{"formula": "MgCu2Cl4", "sg": "Aem2, #39", "case": "at 2 GPa", "xc": "DFT (PBEsol)", "unit cell dimension a [Å]": 7.222, "b-axis length [Å]": 7.548, "lattice parameter c [Å]": 10.31, "crystallographic density Dx [g/cc]": 3.465, "mean nearest-neighbor separation [Å]": 2.264, "minimum first-shell distance around Mg [Å]": 2.317}
{"formula": "NiCo6Ti5", "sg": "Immm, #71", "case": "at 1.5 GPa", "xc": "DFT (r2SCAN)", "unit cell dimension a [Å]": 3.982, "b-axis length [Å]": 6.201, "lattice parameter c [Å]": 11.87, "crystallographic density Dx [g/cc]": 7.383, "mean nearest-neighbor separation [Å]": 2.447, "minimum first-shell distance around Ni [Å]": 2.593}
{"formula": "BaCu4Se3", "sg": "Cmcm", "case": "+1.5% biaxial strain in the (100) plane", "xc": "DFT (r2SCAN)", "unit cell dimension a [Å]": 4.063, "b-axis length [Å]": 15.31, "lattice parameter c [Å]": 10.50, "crystallographic density Dx [g/cc]": 6.393, "mean nearest-neighbor separation [Å]": 2.528, "minimum first-shell distance around Cu [Å]": 2.387}
{"formula": "C3Si", "sg": "Pmma, #51", "case": "+3% biaxial strain in the (001) plane", "xc": "hybrid DFT (HSE06)", "unit cell dimension a [Å]": 2.873, "b-axis length [Å]": 2.884, "lattice parameter c [Å]": 8.004, "crystallographic density Dx [g/cc]": 3.211, "mean nearest-neighbor separation [Å]": 1.716, "minimum first-shell distance around C [Å]": 1.672}
{"formula": "SnNbS2Se2", "sg": "R3m, #160", "case": "at 3 GPa", "xc": "r2SCAN+D3(BJ)", "unit cell dimension a [Å]": 3.489, "lattice parameter c [Å]": 35.65, "crystallographic density Dx [g/cc]": 5.748, "mean nearest-neighbor separation [Å]": 2.563, "Nb-site bond length averaged over the 6 nearest neighbours [Å]": 2.550}
{"formula": "NaCl-type indium monoselenide", "case": "at 1.5 GPa", "xc": "DFT (r2SCAN)", "unit cell dimension a [Å]": 5.817, "crystallographic density Dx [g/cc]": 6.538, "mean nearest-neighbor separation [Å]": 2.909, "Se-site bond length averaged over the 6 nearest neighbours [Å]": 2.909, "lab value": "InSe (phase not stated) at ambient pressure: density = 5.55 g/cm³"}
{"formula": "PtCo4Fe", "sg": "P6/mmm, #191", "xc": "DFT (PBEsol)", "unit cell dimension a [Å]": 3.981, "lattice parameter c [Å]": 5.023, "crystallographic density Dx [g/cc]": 11.72, "mean nearest-neighbor separation [Å]": 2.370}
{"formula": "TiVNi2Si4", "sg": "P4/mmm", "case": "P4/mmm order with 33% unlike pairs", "xc": "DFT (r2SCAN)", "unit cell dimension a [Å]": 3.788, "lattice parameter c [Å]": 6.794, "crystallographic density Dx [g/cc]": 5.596, "mean nearest-neighbor separation [Å]": 2.521}
{"formula": "InPt6Cr", "sg": "P4/mmm, #123", "xc": "DFT (PBEsol)", "unit cell dimension a [Å]": 3.922, "lattice parameter c [Å]": 7.877, "crystallographic density Dx [g/cc]": 18.33, "mean nearest-neighbor separation [Å]": 2.724}
{"formula": "Ni3NbGe2", "sg": "P63/mmc, #194", "xc": "DFT (r2SCAN)", "unit cell dimension a [Å]": 4.013, "lattice parameter c [Å]": 11.05, "crystallographic density Dx [g/cc]": 8.931, "mean nearest-neighbor separation [Å]": 2.434}
{"formula": "C4H20Cl6Ir2O6", "sg": "P-1", "case": "-0.8% biaxial strain in the (001) plane", "xc": "r2SCAN+D3(BJ)", "unit cell dimension a [Å]": 7.042, "b-axis length [Å]": 7.324, "lattice parameter c [Å]": 8.604, "crystallographic density Dx [g/cc]": 3.065, "mean nearest-neighbor separation [Å]": 1.287, "minimum first-shell distance around H [Å]": 0.979, "lab value": "C4H20Cl6Ir2O6 (P-1): a = 7.144, b = 7.488, c = 8.636 Å (single crystal, 100 K, single-crystal X-ray diffraction, on the paper's own axes)"}
{"formula": "C7H5As", "sg": "Pc, #7", "xc": "HSE06+D3", "remark": "doubtful: two programs disagree under rVV10", "unit cell dimension a [Å]": 4.081}
{"formula": "Mo2C (dimolybdenum carbide)", "sg": "P-31m, #162", "xc": "DFT (r2SCAN)", "unit cell dimension a [Å]": 5.223, "lattice parameter c [Å]": 4.755, "crystallographic density Dx [g/cc]": 9.043, "mean nearest-neighbor separation [Å]": 2.105, "lab value": "Mo2C (phase not stated): density = 8.9 g/cm³ (given as specific gravity)"}
{"formula": "Ce2O3 (cerium(III) oxide)", "sg": "P-3m1, #164", "case": "-4.5% biaxial strain in the (11-20) plane", "xc": "DFT (PBEsol)", "unit cell dimension a [Å]": 3.708, "lattice parameter c [Å]": 5.666, "crystallographic density Dx [g/cc]": 7.739, "mean nearest-neighbor separation [Å]": 2.310, "minimum first-shell distance around O [Å]": 2.273, "longest O bond length in the first coordination shell [Å]": 2.638, "lab value": "unstrained Ce2O3 (hexagonal, P-3m1): a = 3.889, c = 6.054 Å (precipitate in Ti alloy), density = 6.86 g/cm³ (298 K)"}
{"formula": "Zn7Ta", "sg": "Fm-3m, #225", "case": "+1.5% uniaxial strain along [111]", "xc": "DFT (r2SCAN)", "unit cell dimension a [Å]": 7.815, "crystallographic density Dx [g/cc]": 8.888, "mean nearest-neighbor separation [Å]": 2.746, "minimum first-shell distance around Ta [Å]": 2.746, "longest Ta bond length in the first coordination shell [Å]": 2.780, "mean transverse strain ε_trans [%]": -0.377}
{"formula": "Ga2Sr3As4", "sg": "C2/c, #15", "case": "+0.8% biaxial strain in the (100) plane", "xc": "hybrid DFT (HSE06)", "unit cell dimension a [Å]": 13.50, "b-axis length [Å]": 10.61, "lattice parameter c [Å]": 6.883, "crystallographic density Dx [g/cc]": 4.732, "mean nearest-neighbor separation [Å]": 2.693, "minimum first-shell distance around Ga [Å]": 2.478, "lab value": "unstrained Ga2Sr3As4 (C2/c): density = 4.847 g/cm³ (single crystal, 200 K, calculated from X-ray cell)"}
{"formula": "MoCrCN", "sg": "P3m1, #156", "xc": "DFT (PBEsol)", "unit cell dimension a [Å]": 2.782, "lattice parameter c [Å]": 5.399, "crystallographic density Dx [g/cc]": 7.983, "mean nearest-neighbor separation [Å]": 2.066, "minimum first-shell distance around N [Å]": 2.046, "longest N bond length in the first coordination shell [Å]": 2.155}
{"formula": "SnVHfS6", "sg": "Cm, #8", "xc": "rev-vdW-DF2", "unit cell dimension a [Å]": 13.08, "b-axis length [Å]": 3.522, "lattice parameter c [Å]": 8.394, "crystallographic density Dx [g/cc]": 4.785, "mean nearest-neighbor separation [Å]": 2.452, "angle between the a and c axes of the conventional cell [deg]": 104.1}
{"formula": "Hf3Se4Te2", "sg": "C2/m, #12", "case": "at 2 GPa", "xc": "r2SCAN+D3(BJ)", "unit cell dimension a [Å]": 14.21, "b-axis length [Å]": 3.780, "lattice parameter c [Å]": 8.935, "crystallographic density Dx [g/cc]": 7.945, "mean nearest-neighbor separation [Å]": 2.693, "minimum first-shell distance around Te [Å]": 2.849}
{"formula": "PbSiP2", "sg": "P3m1, #156", "case": "-4.5% biaxial strain in the (0001) plane", "xc": "rev-vdW-DF2", "unit cell dimension a [Å]": 3.581, "lattice parameter c [Å]": 8.662, "crystallographic density Dx [g/cc]": 5.132, "mean nearest-neighbor separation [Å]": 2.346, "minimum first-shell distance around Pb [Å]": 2.640, "longest Pb bond length in the first coordination shell [Å]": 2.640}
{"formula": "Cu4La4O4SSe3", "sg": "P4mm, #99", "case": "-0.8% uniaxial strain along [110]", "xc": "DFT (r2SCAN)", "unit cell dimension a [Å]": 5.694, "lattice parameter c [Å]": 8.767, "crystallographic density Dx [g/cc]": 6.677, "mean nearest-neighbor separation [Å]": 2.391, "minimum first-shell distance around La [Å]": 2.359, "longest La bond length in the first coordination shell [Å]": 2.378}
{"formula": "WAl2Mo2C5", "sg": "R3m", "xc": "DFT (r2SCAN)", "unit cell dimension a [Å]": 3.044, "lattice parameter c [Å]": 37.80, "crystallographic density Dx [g/cc]": 8.040, "mean nearest-neighbor separation [Å]": 2.137}
{"formula": "Lu3ScSb4", "sg": "Pm-3m", "xc": "DFT (r2SCAN)", "unit cell dimension a [Å]": 6.032, "crystallographic density Dx [g/cc]": 7.997, "mean nearest-neighbor separation [Å]": 3.016, "minimum first-shell distance around Sc [Å]": 3.016, "longest Sc bond length in the first coordination shell [Å]": 3.016}
{"formula": "Cu2GeSe3", "sg": "Fdd2", "case": "at 4 GPa", "xc": "DFT (PBEsol)", "unit cell dimension a [Å]": 7.709, "b-axis length [Å]": 23.17, "lattice parameter c [Å]": 10.88, "crystallographic density Dx [g/cc]": 5.971, "mean nearest-neighbor separation [Å]": 2.340, "minimum first-shell distance around Se [Å]": 2.325, "lab value": "Cu2GeSe3 (tetragonal) at ambient pressure: density = 5.57 g/cm³ (experimental, not X-ray)"}
{"formula": "ZnNi3La2Sb4", "sg": "P-4m2, #115", "case": "+0.5% uniaxial strain along [110]", "xc": "DFT (PBEsol)", "unit cell dimension a [Å]": 4.521, "lattice parameter c [Å]": 9.973, "crystallographic density Dx [g/cc]": 8.197, "mean nearest-neighbor separation [Å]": 2.695, "minimum first-shell distance around Sb [Å]": 2.478, "longest Sb bond length in the first coordination shell [Å]": 2.631}
{"formula": "CrW3O12", "sg": "Cm, #8", "case": "at 20 GPa", "xc": "DFT (r2SCAN)", "unit cell dimension a [Å]": 10.26, "b-axis length [Å]": 10.30, "lattice parameter c [Å]": 3.757, "crystallographic density Dx [g/cc]": 6.654, "mean nearest-neighbor separation [Å]": 1.740, "minimum first-shell distance around O [Å]": 1.590}
{"formula": "La2Ru2CPb2", "sg": "C2/m, #12", "case": "at 0.5 GPa", "xc": "DFT (r2SCAN)", "unit cell dimension a [Å]": 12.00, "b-axis length [Å]": 4.370, "lattice parameter c [Å]": 7.708, "crystallographic density Dx [g/cc]": 9.356, "mean nearest-neighbor separation [Å]": 2.382, "minimum first-shell distance around C [Å]": 1.855}
{"formula": "ZnAuRhTa", "sg": "I-4m2, #119", "xc": "DFT (PBEsol)", "unit cell dimension a [Å]": 3.943, "lattice parameter c [Å]": 7.783, "crystallographic density Dx [g/cc]": 14.99, "mean nearest-neighbor separation [Å]": 2.770}
{"formula": "GaHgCsF6", "sg": "P312, #149", "xc": "hybrid DFT (HSE06)", "unit cell dimension a [Å]": 5.782, "lattice parameter c [Å]": 6.277, "crystallographic density Dx [g/cc]": 4.726, "mean nearest-neighbor separation [Å]": 2.080}
{"formula": "PbBa2Te3", "sg": "P-3m1, #164", "xc": "hybrid DFT (HSE06)", "unit cell dimension a [Å]": 4.860, "lattice parameter c [Å]": 11.89, "crystallographic density Dx [g/cc]": 5.903, "mean nearest-neighbor separation [Å]": 3.410, "minimum first-shell distance around Te [Å]": 3.331, "longest Te bond length in the first coordination shell [Å]": 3.492}
{"formula": "Zr2Te", "sg": "Cmcm", "case": "+1.5% biaxial strain in the (010) plane", "xc": "DFT (r2SCAN)", "unit cell dimension a [Å]": 3.793, "b-axis length [Å]": 14.43, "lattice parameter c [Å]": 5.002, "crystallographic density Dx [g/cc]": 7.526, "mean nearest-neighbor separation [Å]": 3.017, "minimum first-shell distance around Zr [Å]": 2.992}
{"formula": "ordered Ca4Mg2.5Zn0.5", "sg": "Cmmm, #65", "xc": "DFT (r2SCAN)", "unit cell dimension a [Å]": 5.387, "b-axis length [Å]": 31.15, "lattice parameter c [Å]": 5.385, "crystallographic density Dx [g/cc]": 1.865, "mean nearest-neighbor separation [Å]": 3.287, "minimum first-shell distance around Zn [Å]": 3.294}